- ordered In₀.₁₂₅Ga₀.₅Al₀.₃₇₅Sb (R3m, No. 160): PET-OMat-S (machine-learned potential) (remark: without LO-TO splitting) maximum zone-center phonon frequency (no LO-TO splitting) 314 cm^-1
- chromium(II) sulfide (P6₃/mmc, No. 194): MACE-MPA-0 (machine-learned potential) (remark: not the ground state; without LO-TO splitting) maximum zone-center phonon frequency (no LO-TO splitting) 226 cm^-1
- RhAl₃S₆ (R3̄, No. 148), uniaxial strain ε = +0.8% along [0001]: GGA-PBEsol (remark: without LO-TO splitting) maximum zone-center phonon frequency (no LO-TO splitting) 397 cm^-1
- antimony telluride (I4₁md, No. 109), cell parameters taken from In₂Te₃: GGA-PBEsol (remark: without LO-TO splitting) maximum zone-center phonon frequency (no LO-TO splitting) 145 cm^-1; vs experiment: unstrained Sb2Te3 (rhombohedral, R-3m): highest zone-centre phonon = 165 cm⁻¹ (Raman spectroscopy)
- SrGaAlTeSe₃ (Aem2, No. 39): PET-OMAD-S (machine-learned potential) (remark: without LO-TO splitting) maximum zone-center phonon frequency (no LO-TO splitting) 375 cm^-1
- In₄N₂PBi (P3m1, No. 156): GGA-PBEsol (remark: without LO-TO splitting) maximum zone-center phonon frequency (no LO-TO splitting) 566 cm^-1
- AgAu₂TeSe₃I (Cm, No. 8), uniaxial strain ε = +3% along [001]: r2SCAN meta-GGA (remark: without LO-TO splitting) maximum zone-center phonon frequency (no LO-TO splitting) 220 cm^-1
- AuBrCl (P2₁/m, No. 11): r²SCAN+D3(BJ) (remark: without LO-TO splitting) maximum zone-center phonon frequency (no LO-TO splitting) 247 cm^-1
- Ga₂PbBr₆ (R3, No. 146), biaxially strained by -4.5% in the (0001) plane, cell otherwise fixed: rVV10 (remark: without LO-TO splitting) maximum zone-center phonon frequency (no LO-TO splitting) 296 cm^-1
- SnPb2SiO8 (C2/m): r2SCAN meta-GGA (remark: without LO-TO splitting) maximum zone-center phonon frequency (no LO-TO splitting) 740 cm^-1
- Ir₂Pt (Immm, No. 71): r2SCAN meta-GGA (remark: without LO-TO splitting) maximum zone-center phonon frequency (no LO-TO splitting) 163 cm^-1
- TaNbMoAu (F4̄3m, No. 216): MACE-MPA-0 (machine-learned potential) (remark: without LO-TO splitting) maximum zone-center phonon frequency (no LO-TO splitting) 164 cm^-1
- ordered BaSe₀.₈Te₀.₂ (Immm, No. 71): PET-OMat-S+D3(BJ) (machine-learned potential) (remark: without LO-TO splitting) maximum zone-center phonon frequency (no LO-TO splitting) 148 cm^-1
- scandium tantalate (C2/m, No. 12): MACE-MPA-0 (machine-learned potential) (remark: without LO-TO splitting) maximum zone-center phonon frequency (no LO-TO splitting) 827 cm^-1
- CsPbO6I (P312), at 20 GPa: r2SCAN meta-GGA (remark: without LO-TO splitting) maximum zone-center phonon frequency (no LO-TO splitting) 750 cm^-1
- ordered In₀.₅Ga₀.₅As₀.₅Sb₀.₅ (Cc, No. 9): GGA-PBEsol (remark: without LO-TO splitting) maximum zone-center phonon frequency (no LO-TO splitting) 246 cm^-1
- RbTaF6 (Fm-3m): GGA-PBEsol (remark: without LO-TO splitting) maximum zone-center phonon frequency (no LO-TO splitting) 685 cm^-1
- zinc metasilicate (C2/m, No. 12): r2SCAN meta-GGA (remark: without LO-TO splitting) maximum zone-center phonon frequency (no LO-TO splitting) 928 cm^-1
- NbCdBr₄ (C2/m, No. 12): r²SCAN+D3(BJ) (remark: without LO-TO splitting) maximum zone-center phonon frequency (no LO-TO splitting) 246 cm^-1
- Ni₃In₂Ge (P6/mmm, No. 191), biaxially strained by -2.4% in the (112̄0) plane, cell otherwise fixed: r2SCAN meta-GGA (remark: without LO-TO splitting) maximum zone-center phonon frequency (no LO-TO splitting) 332 cm^-1
- NdRuSi₃ (I4mm, No. 107): SevenNet-0 (machine-learned potential) (remark: without LO-TO splitting) maximum zone-center phonon frequency (no LO-TO splitting) 337 cm^-1
- TaNbCu₃Al₃ (P4mm, No. 99), +1.5% equibiaxial strain in (001): PET-OMAD-S (machine-learned potential) (remark: without LO-TO splitting) maximum zone-center phonon frequency (no LO-TO splitting) 324 cm^-1
- InB3Sb2As2 (R3m): r2SCAN meta-GGA (remark: without LO-TO splitting) maximum zone-center phonon frequency (no LO-TO splitting) 628 cm^-1
- AgSnSb₂ (Cmmm, No. 65): HISS (remark: without LO-TO splitting) maximum zone-center phonon frequency (no LO-TO splitting) 126 cm^-1